We ran HSE on the (100) surface of KNaNbOF5 in P4/nmm (8.9 Å film) and found that its calculated direct band gap is 5.909 eV.

When the (001) surface of Ba2PN3 in P-1 (18.8 Å film) is calculated with HSE, the calculated direct band gap is 2.824 eV.

When the MgPb4S2Se3 (11-20) surface in R3m, no. 160 (4.2 Å thick film) is calculated with HSE (remark: doubtful: the cells may differ in a second way, such as a distortion that only some of them made, so their differences needn't come from the stated change), the calculated direct band gap is 2.720 eV.

We ran HSE on the ordered Hg0.2Zn0.8Se0.2Te0.8 (11-20) surface in R3m, no. 160 (4.3 Å thick film) and found that its calculated direct band gap is 2.881 eV.

When the (001) surface of BaCuBSe3 in C2/m (7.1 Å film) is calculated with HSE, the calculated direct band gap is 2.002 eV.

In the lab, bulk CaF2 (Fm-3m) shows a smallest direct gap of 12.1 eV (far-UV reflectance). We ran HSE on the α-CaF2 (311) surface (6.5 Å thick film) and found that its calculated direct band gap is 8.129 eV.

We ran HISS on the (001) surface of KGaH2 in Cmcm (9.0 Å film) and found that its calculated direct band gap is 1.053 eV.

When the (11-20) surface of SrCuBi in P63/mmc (4.6 Å film) is calculated with HSE12, the calculated direct band gap is 1.579 eV.

We ran HSEsol on the Cs2AgAuCl2Br4 (100) surface in I4/mmm, no. 139 (15.1 Å thick film) and found that its calculated direct band gap is 1.896 eV.

When the (010) surface of InGaAl3Sb5 in Imm2 (4.4 Å film) is calculated with HSE, the calculated direct band gap is 1.631 eV.

We ran HSE on the Hg3Se2Te (010) surface in Cc, no. 9 (6.7 Å thick film) and found that its calculated direct band gap is 1.433 eV.

Measurements on ZrTiO4 (alloy, Pbcn) find a band gap of 3.65 eV (diffuse reflectance at room temperature). We ran HSE on ZrTiO4 in P-421m and found that its calculated direct band gap is 4.024 eV.

We ran DFT-LDA on GaSe2 in P-1, no. 2 and found that its calculated direct band gap is 0.271 eV.

When a sheet of Hf3Zr2S6Te4 in Cm (2 layers) is calculated with r2SCAN+D3(BJ) (remark: doubtful: the gap is so narrow that the bands may be crossed or inverted), the calculated direct band gap is 0.035 eV.

We ran HSE on Cs3Rb3Bi2 in P3m1 (remark: doubtful) and found that its calculated direct band gap is 0.546 eV.

We ran DFT-LDA on the ScAgSe2 (10-10) surface in P-3m1, no. 164 (13.4 Å thick film) and found that its calculated direct band gap is 0.833 eV.